Simulation summary

Formula & Space group & System & Method & Remark & Result & measured \\
\hline
HfTiZr₂O₈ & I4̄2m, tetragonal & uniaxial strain ∥ [001]: +1.5% & DFT-PBE & - & hole effective mass (harmonic mean over directions) 1.690 m_0; strain energy per atom 1.754 meV per atom; axial stress under uniaxial loading (tensile positive) 3.547 GPa & - \\
Hf2Se3S & - & sheet, -0.8% uniaxial strain along a shortest lattice vector & DFT-PBE & - & hole effective mass (harmonic mean over directions) 0.187 m_0; strain energy per atom 0.623 meV per atom; uniaxial stress (tension positive) -0.580 N/m & - \\
spinel MgGa2O4 & Fd-3m & +2% biaxial strain in the (001) plane & DFT-PBE & doubtful & hole effective mass (harmonic mean over directions) 1.473 m_0 & - \\
Be₄TeSe₃ & P4̄3m, cubic & - & GLLB-SC & - & hole effective mass (harmonic mean over directions) 0.359 m_0 & - \\
Pd₃Nb₂Se₈ & Pbam, orthorhombic & (010) plane strained biaxially by -1.2% & DFT-PBE & - & hole effective mass (harmonic mean over directions) 4.231 m_0; strain energy per atom 1.412 meV per atom; average in-plane normal stress (+ tensile, − compressive) -0.827 GPa & - \\
MgSiAs₂O₈ & Amm2, orthorhombic & uniaxial strain ∥ [010]: -1% & TASK & doubtful & hole effective mass (harmonic mean over directions) 2.928 m_0 & - \\
RbKMg₂F₆ & Fm3̄m, cubic & - & vdW-DF2 & doubtful & hole effective mass (harmonic mean over directions) 2.721 m_0 & - \\
tantalum nitride (TaN) & I4₁md, tetragonal & (001) plane strained biaxially by -2% & DFT-r2SCAN & - & hole effective mass (harmonic mean over directions) 0.171 m_0; average in-plane normal stress (+ tensile, − compressive) -19.09 GPa & - \\
BiInSe₂Te & R3m, rhombohedral & - & vdW-DF-C09 & - & hole effective mass (harmonic mean over directions) 0.296 m_0 & - \\
magnesium metagermanate (MgGeO₃) & Cm, monoclinic & - & DFT-r2SCAN & doubtful & hole effective mass (harmonic mean over directions) 4.136 m_0 & - \\
CdZn₅SeTe₅ & P3m1, trigonal & - & DFT (LDA) & - & hole effective mass (harmonic mean over directions) 0.213 m_0 & - \\
cubic sodium thioantimonate & - & at a pressure of 1 GPa & DFT-r2SCAN & - & hole effective mass (harmonic mean over directions) 0.948 m_0; temperature of fusion (T_fus) 989.7 K & Na3SbS4 (I-43m) at ambient pressure: melting point = 894 K (DSC) \\
Pb₄SSeTe₂ & Pmm2, orthorhombic & (010) plane strained biaxially by +0.8% & DFT-PBE & - & hole effective mass (harmonic mean over directions) 0.130 m_0; strain energy per atom 1.286 meV per atom; average in-plane normal stress (+ tensile, − compressive) 0.785 GPa & - \\
RbLiTa₂O₆ & Pmm2, orthorhombic & - & SCAN & doubtful & hole effective mass (harmonic mean over directions) 1.721 m_0 & - \\
CuInCl₄ & P2/m, monoclinic & - & DFT (LDA) & doubtful & hole effective mass (harmonic mean over directions) 3.014 m_0 & - \\
InAl₃P₂As₂ & Pm, monoclinic & - & PBE+D3(BJ) & - & hole effective mass (harmonic mean over directions) 0.227 m_0 & - \\
Ga4Al4NP7 & Cm & - & DFT (LDA) & doubtful: the gap is so narrow that the bands may be inverted & hole effective mass (harmonic mean over directions) 0.244 m_0 & - \\
BiTeF & P6₃mc, hexagonal & - & PBE+D3(BJ) & - & hole effective mass (harmonic mean over directions) 0.411 m_0; Hill shear modulus 9.22 GPa; Hill-averaged Young's modulus 25.36 GPa; elastic stiffness c11 71.72 GPa; elastic stiffness c12 28.03 GPa & - \\
Sn₃GeS₈ & - & 2D sheet, uniaxial strain of +1% parallel to the shortest primitive vector & DFT-PBE & doubtful & hole effective mass (harmonic mean over directions) 0.445 m_0 & - \\
K₃NbO₈ & I4̄2m, tetragonal & - & DFT-PBEsol & doubtful & hole effective mass (harmonic mean over directions) 3.592 m_0 & - \\
MgCdZn2O4 & P3m1 & - & DFT-PBE & - & hole effective mass (harmonic mean over directions) 0.510 m_0 & - \\
AlB₄N₅ & R3m, rhombohedral & +2% equibiaxial strain in (101̄0), other strain components zero & GFN1-xTB (tight binding) & - & hole effective mass (harmonic mean over directions) 2.693 m_0; strain energy per atom 12.21 meV per atom; average in-plane normal stress (+ tensile, − compressive) 13.44 GPa & - \\
La₈N₄S₃Se₃ & Pm, monoclinic & -2.25% equibiaxial strain in (001), other strain components zero & DFT-PBEsol & - & hole effective mass (harmonic mean over directions) 0.961 m_0; strain energy per atom 12.05 meV per atom; average in-plane normal stress (+ tensile, − compressive) -3.587 GPa & - \\
Cs2TaNbO6 & Pmm2 & - & SCAN & doubtful & hole effective mass (harmonic mean over directions) 1.589 m_0 & - \\